Computed values

Calculations on tetragonal CoFe₂V (space group P4/mmm) (-1.5% uniaxial strain along [100]) with MACE-MPA-0 (machine-learned potential) yield a mean atomic volume of 11.8 Å³/atom. As measured, unstrained Ag2O (Pn-3m) has a highest zone-centre phonon of 540 cm⁻¹ (powder, 300 K, far-infrared absorption). With PBEsol, we obtain for cubic Ag₂O (space group Pn3̄m) (-1.6% biaxial strain in the (110) plane) (remark: without LO-TO splitting) a highest Γ-point phonon frequency of 575 cm^-1. With PBEsol, we obtain for rhombohedral ordered Mg₀.₅Zn₀.₅O (space group R3̄m) (+2.4% biaxial strain in the (0001) plane, other dimensions held) an average nearest-neighbour interatomic distance of 2.147 Å, a shortest Zn–neighbor distance in the first coordination shell of 2.172 Å and a largest Zn–ligand distance in the first coordination shell of 2.172 Å. Calculations on tetragonal ordered Sn₀.₁₂₅Si₀.₃₇₅Ge₀.₅ (space group P4̄m2) with GFN1-xTB (tight binding) yield a theoretical bandgap of 0.28 eV. With SCAN, we obtain for trigonal Al₃B₃N₅Sb (space group P3m1) (remark: doubtful: the cells may differ in a second way, such as a distortion that only some of them made, so their differences needn't come from the stated change) an electronic density of states near the Fermi level (within about 0.4 eV) of 0.130 states/eV per atom. Calculations on tetragonal Cl₆Cs₂LiSb (space group P4/mmm) (P4/mmm order with 67% unlike pairs) with PBE+D3 yield a mean atomic volume of 30.9 Å³/atom. Calculations on rhombohedral S₃SeTeZn₅ (space group R3m) with PBE yield an a of 3.997 Å, a unit-cell parameter c of 49.08 Å, a crystal density of 4.620 g/cm^3, an average nearest-neighbour interatomic distance of 2.401 Å, a shortest Zn–neighbor distance in the first coordination shell of 2.339 Å and a largest Zn–ligand distance in the first coordination shell of 2.661 Å. With MACE-MPA-0 (machine-learned potential), we obtain for In3P2As (space group Imm2) a polycrystalline shear modulus in the Voigt-Reuss-Hill approximation of 26.15 GPa, an E_VRH of 69.03 GPa, a Poisson's ratio (Hill) of 0.320, a calculated Vickers hardness (empirical relation) of 3.948 GPa, a longitudinal acoustic velocity (polycrystalline average) of 4.521 km/s and a speed of sound (shear waves, polycrystal) of 2.326 km/s. Calculations on trigonal LaLuO₆Sc₂ (space group P3̄m1) (+1% biaxial strain in the (0001) plane, other dimensions held) with PBE yield an orientationally averaged effective hole mass (harmonic average) of 1.890 m_e, a strain energy Es of 2.791 meV per atom and an avg. in-plane stress (+ = tension) of 3.277 GPa. Calculations on HfZrO4 (space group Pc) (-1.6% biaxial strain in the (001) plane) with HSE06@PBE yield a theoretical minimum direct band gap of 6.219 eV. With PET-MAD-S 1.6 (machine-learned potential), we obtain for W3MoO12 (space group P4mm) (-1.5% biaxial strain in the (001) plane) a mean atomic volume of 13.8 Å³/atom. With PBE+SOC, we obtain for hexagonal Na₂Tl (space group P6/mmm) (remark: doubtful) an electronic density of states near the Fermi level (within about 0.2 eV) of 0.456 states/eV per atom and a mean magnitude of the group velocity on the Fermi surface of 5.042 10⁵ m/s. Calculations on ZrVSiGe (space group Pmm2) (+1.2% biaxial strain in the (001) plane) with vdW-DF-cx yield a mean atomic volume of 16.4 Å³/atom. With PET-OMat-S (machine-learned potential), we obtain for rhombohedral ordered Cd₀.₅Zn₀.₅S (space group R3m) (-0.5% biaxial strain in the (10-10) plane) a strain energy Es of 0.388 meV per atom and an avg. in-plane stress (+ = tension) of -0.525 GPa. As measured, GaMn3N (Pm-3m) has an ordered moment of 2.34 μB (cubic, for Mn, 4.2 K). With HSE06, we obtain for cubic GaMn₃N (space group Pm3̄m) a maximum local spin moment of 3.322 μ_B. Calculations on monoclinic S₄SnV (space group P2/m) (+1.6% uniaxial strain along [001]) with r²SCAN yield an electronic density of states near the Fermi level (within about 0.2 eV) of 0.473 states/eV per atom, a spin polarization around the Fermi energy of 70.66 % and a maximum local spin moment of 1.196 μ_B.